Compound  Space group  Case  experimental value  Theory  Remark  Result
α-Si3N4  P31c  S substituting for N (site 1 of 4), 1 in 16  -  PET-OMat-S (machine-learned potential)  -  substitution energy 4.00 eV
wurtzite cuprous chloride (11-20)  -  slab thickness = 7.5 Å  -  rVV10  doubtful: it includes the strain energy of another functional's geometry  surface energy 0.28 J/m²
Ag (elemental silver)  Fm-3m, #225  (111) slab, slab thickness = 11.7 Å  work function 4.6 eV (fcc, (111) face, 300 K, UPS secondary electron cutoff)  PBE+D3  -  work function 4.51 eV
intermetallic ScAg2  I4/mmm, #139  -  -  DFT (PBE)  -  volume 19.0 Å³ per atom